compound & symmetry & system & theory & result & measured \\
\hline
AlIr$_4$Zr & No. 216 & - & DFT (LDA) & density 15.53 g/cm³; mean distance to the nearest neighbour 2.698 Å; lattice constant a 7.240 Å; mean distance from the Al site to its 16 nearest neighbours 3.034 Å & - \\
V$_2$WHfSi$_4$ & No. 6 & - & DFT-PBEsol & energy of formation -0.42 eV/atom & - \\
PtSnV2Se8 & P3m1 & +2% biaxial strain in the (0001) plane, other dimensions held & rev-vdW-DF2 & density of states within about 0.4 eV of the Fermi level 0.545 states/eV per atom; spin polarisation near the Fermi level 70.43 %; largest spin moment on one atom 1.389 μB; energy relative to the unstrained cell 7.633 meV/atom; mean in-plane stress, positive in tension 2.667 GPa & - \\
Co$_7$Hf$_4$Ge$_6$ & No. 229 & (110) in-plane biaxial strain of -1.2% & PET-OMat-S (machine-learned potential) & energy relative to the unstrained cell 4.589 meV/atom; mean in-plane stress, positive in tension -4.388 GPa & - \\
FePb2 & Pnnm & on the lattice of FeSb2 & DFT-PBE & density of states within about 0.2 eV of the Fermi level 0.925 states/eV per atom; spin polarisation near the Fermi level -51.82 %; largest spin moment on one atom 1.611 μB & - \\
alpha-Zr & No. 194 & (10$\bar{1}$0) in-plane biaxial strain of +3%, no out-of-plane cell relaxation & MACE-MPA-0 (machine-learned potential) & energy relative to the unstrained cell 26.94 meV/atom; mean in-plane stress, positive in tension 5.776 GPa & - \\
Hg$_3$Rb$_5$ & No. 156 & - & DFT-PBEsol & density of states within about 0.2 eV of the Fermi level 0.661 states/eV per atom & - \\
AlGaSc$_2$N$_4$ & No. 156 & - & DFT-PBEsol & computed band gap 2.64 eV & - \\
NiBe$_3$RbF$_9$ & No. 188 & - & PBE+U & volume 13.7 Å³/atom & - \\
AlYO$_3$ & No. 74 & - & AM05 & hole mass (harmonic mean over directions) 0.990 m_e & - \\
InGa$_2$BAs$_4$ & No. 6 & (001) in-plane biaxial strain of +2.4% & GFN1-xTB (tight binding) & energy relative to the unstrained cell 9.478 meV/atom; mean in-plane stress, positive in tension 2.932 GPa & - \\
wurtzite HgTe & - & (11$\bar{2}$0) in-plane biaxial strain of +1.5% & PBE+D3(BJ) & volume 35.5 Å³/atom & unstrained HgTe (F-43m): volume = 34.01 Å³/atom (diffraction) \\